RuCoSi4 (R-3m) / DFT-r2SCAN / enthalpy of formation: -0.34 eV per atom
TaWV2C4 (C2/m) / DFT-PBEsol / enthalpy of formation: -0.39 eV per atom
PbZnSSe (R-3m) / AM05 (remark: doubtful: it includes the strain energy of another functional's geometry) / enthalpy of formation: -0.46 eV per atom
ScInSi2 (P-3m1) / N12 / enthalpy of formation: -0.28 eV per atom
MgIrLi₂ (I4/mmm) / DFT-r2SCAN / enthalpy of formation: -0.13 eV per atom
Cu₃AsSe₄ (Pc) / DFT-r2SCAN / enthalpy of formation: -0.15 eV per atom; vs lab value: Cu3AsSe4 (I-42m): formation enthalpy = -146.3 kJ/mol (powder, 298 K, EMF)
TaRuFeAl (F4̄3m) / DFT-r2SCAN / enthalpy of formation: -0.53 eV per atom
CrTa₄VB₆ (P2/m) / DFT-HSE06 / enthalpy of formation: -0.50 eV per atom